With hybrid DFT (HSE06), we obtain for PbGeO4 (space group I41md) a calculated E_gap of 1.4 eV.
Calculations on hexagonal Ta₄GaC₂As (space group P6̄m2) with DFT (r2SCAN) yield a ΔHf of -0.6 eV atom⁻¹.
With DFT-PBEsol, we obtain for cubic PtZnIn (space group F4̄3m) (remark: doubtful: two programs disagree under PBEsol) an EPC constant λ of 0.421.
With DFT (LDA), we obtain for cubic Ba₃GaO (space group Pm3̄m) a calculated E_gap of 0.0 eV.
Calculations on rhombohedral magnesium carbodiimide (MgCN₂) (space group R3̄m) (+3% uniaxial strain along [0001]) with DFT (LDA) yield an elastic strain energy of 10.94 meV atom⁻¹ and a σ (uniaxial, tension positive) of 11.23 GPa.
With DFT-PBEsol, we obtain for rhombohedral Sc₂YGaN₄ (space group R3m) an electron effective mass m* of 0.31 m0.
With DFT-PBEsol, we obtain for orthorhombic W₃Zn₂CdAl₆ (space group Fmmm) a lowest zone-centre optic mode frequency (negative when imaginary) of 69.66 cm-1.
With mBEEF, we obtain for hcp cobalt metal (space group P6₃/mmc) (+2% uniaxial strain along [1-100], other dimensions held) (remark: doubtful) a mean magnitude of the group velocity on the Fermi surface of 3.604 10⁵ m/s.
With revTPSS, we obtain for tetragonal CoIrPt₈ (space group P4/m) (remark: doubtful: it includes the strain energy of another functional's geometry) an energy of mixing ΔE_mix (reference states: CoPt₄ and IrPt₄, both in space group I4/m) of -10.43 meV atom⁻¹.
Calculations on monoclinic Mg₃ZnO₂S₂ (space group C2) with DFT (r2SCAN) yield a calculated E_gap of 2.9 eV.
Calculations on tetragonal BaCa₂LaNi (space group P4/mmm) with DFT (r2SCAN) yield a product of resistivity and electron mean free path along the c direction of 23.71 10⁻¹⁶ Ω m².
Measurements on CuAgO2 (R-3m) find a volume of 12.39 Å³/atom (diffraction). Calculations on orthorhombic CuAgO₂ (space group Pmna) with DFT-PBEsol yield a volume of 12 Å³ per atom.